DFT results

r2SCAN+rVV10 run on Mg5ZnS2Te4 (Cm) finished: heat of formation = -1.11 eV per atom
LDA run on NaLiIn2Te4 (I-4) finished: volume per atom = 34.0 Å^3/atom
HSE06 run on B7NP6 (I-4m2, No. 119) finished: lattice parameter a = 3.117 Å, c-axis lattice parameter = 30.76 Å, crystallographic density D_x = 3.061 g/cm^3, nearest-neighbor distance averaged over all atoms = 1.896 Å, shortest P nearest-neighbour distance = 1.928 Å, distance from phosphorus to the furthest atom in its first coordination sphere = 1.936 Å
SevenNet-0 (machine-learned potential) run on CoNi2Cu (P4/mmm, No. 123) (remark: without LO-TO splitting) finished: highest phonon wavenumber at q = 0 (without LO–TO splitting) = 263 cm^-1
TM run on Fe8Co2InSn (I4/mmm, No. 139) (remark: doubtful: it includes the strain energy of another functional's geometry) finished: heat of formation = 0.07 eV per atom
SevenNet-0 (machine-learned potential) run on Ta5Cr (P-3m1, No. 164) finished: heat of formation = 0.05 eV per atom
PBEsol run on SrCu2Zn (R-3m, No. 166) finished: ρ × λ (directional average) = 11.10 10⁻¹⁶ Ω m², in-plane ρλ product = 9.047 10⁻¹⁶ Ω m², ρλ along the c-axis = 20.35 10⁻¹⁶ Ω m², Poisson's ratio (Hill) = 0.306, v_L (polycrystal) = 3.958 km/s, S-wave velocity of the polycrystalline material = 2.094 km/s
PBEsol run on Zr4CO3 (P2/m, No. 10) finished: heat of formation = -2.22 eV per atom
RPA@r2SCAN run on boron nitride (P-6m2, No. 187) finished: structural energy difference relative to the P63/mmc form = 0.67 meV atom⁻¹
MACE-MPA-0 (machine-learned potential) run on Ag2AsGaO4 (P-3m1, No. 164) finished: heat of formation = -0.99 eV per atom
optB88-vdW run on AgSc2AsSe2 (I-4m2, No. 119), uniaxially strained by +2% along [100] finished: volume per atom = 28.2 Å^3/atom
TPSSh run on 3R-ScCuO2 finished: calculated direct band gap = 3.117 eV; vs measured: optical gap 3.88 eV (3-layer polytype, powder, UV-vis absorption spectra)
PBEsol run on magnesium metasilicate (R3c, No. 161) finished: static ε_r = 12.9; vs measured: MgSiO3 (enstatite, Pbca): static permittivity 8.23 (natural mineral)
PBEsol run on CaPdCu (Imma, No. 74) finished: electronic DOS in a window of about ±0.2 eV centered on the Fermi energy = 0.300 states/eV per atom, Hill shear modulus = 40.12 GPa, polycrystalline Young's modulus (Hill) = 105.3 GPa, Drude ħω_p (rms average over x, y and z) = 4.321 eV, ρ × λ (directional average) = 17.79 10⁻¹⁶ Ω m², Poisson's ratio (Hill) = 0.313
SevenNet-l3i5 (machine-learned potential) run on Ti2B (R3m, No. 160) finished: lowest optical phonon frequency at Γ (imaginary shown as negative) = 85.30 cm^-1
PBEsol run on KLa2RuO6 (C2/m, No. 12) (remark: not the ground state) finished: net magnetic moment μ = 0.30 μ_B/atom
optB88-vdW run on SiW (P4/nmm, No. 129) finished: electronic DOS in a window of about ±0.2 eV centered on the Fermi energy = 0.246 states/eV per atom, Fermi velocity averaged over the Fermi surface = 4.641 10⁵ m/s
HSE06 run on Cd3Sc3As3SeS2 (Cm, No. 8) finished: calculated direct band gap = 2.600 eV
optB88-vdW run on GaAlNP (P-4m2, No. 115) finished: electronic DOS in a window of about ±0.2 eV centered on the Fermi energy = 0.075 states/eV per atom
LAK run on ScCuCoGa (F-43m, No. 216), constrained to the ScIrCoGa lattice finished: calculated bandgap = 0.00 eV
HSE03 run on BiAuOSe (Cmme) finished: calculated direct band gap = 0.826 eV
LDA run on MgIn3O (Pm-3m, No. 221) finished: calculated bandgap = 0.00 eV
GW (G0W0@HSE06) run on RbLaTl2Br6 (R3) finished: calculated bandgap = 6.10 eV
HSE06 run on TaNbPd (P4/nmm, No. 129) finished: electronic DOS in a window of about ±0.2 eV centered on the Fermi energy = 0.600 states/eV per atom
LDA run on CaMg3O2S2 (C2, No. 5) finished: volume per atom = 16.0 Å^3/atom
r2SCAN run on MgHfZn2 (Fm-3m), on the lattice of MgTiZn2 finished: electron-phonon coupling parameter = 0.197, mean free path l_e of conduction electrons at 300 K = 16.73 nm
DSH run on MgTe (R-3m), -1% uniaxial strain along [11-20] finished: calculated direct band gap = 3.691 eV; vs measured: unstrained MgTe (F-43m): band gap 3.6 eV
PBEsol run on YZr2Al6 (P6/mmm) finished: lowest optical phonon frequency at Γ (imaginary shown as negative) = 130.0 cm^-1
optPBE-vdW run on Mg2ZrSO3 (Cm, No. 8) finished: volume per atom = 15.2 Å^3/atom
LDA run on Ta2VN3 (P-62c, No. 190) finished: volume per atom = 10.4 Å^3/atom
r2SCAN run on Ni2CuAl (I4/mmm), +1% biaxial strain in the (001) plane (remark: without LO-TO splitting) finished: highest phonon wavenumber at q = 0 (without LO–TO splitting) = 335 cm^-1
PBEsol run on TiMnGa (I4mm, No. 107) finished: volume per atom = 13.3 Å^3/atom